First-principles data

## Rb2CrF5 (No. 123), +1.5% equibiaxial strain in (001)
DFT-r2SCAN results
mean atomic volume: 19 Å³ per atom
experiment: unstrained Rb2CrF5 (Pnma): volume = 16.11 Å³/atom (diffraction)

## K2MgZnSTe2 (No. 8)
DFT-r2SCAN results
mean atomic volume: 31 Å³ per atom

## RuGa2 (No. 70)
DFT-r2SCAN results
mean atomic volume: 14 Å³ per atom

## MgZnSSe (No. 160)
DFT (LDA) results
mean atomic volume: 22 Å³ per atom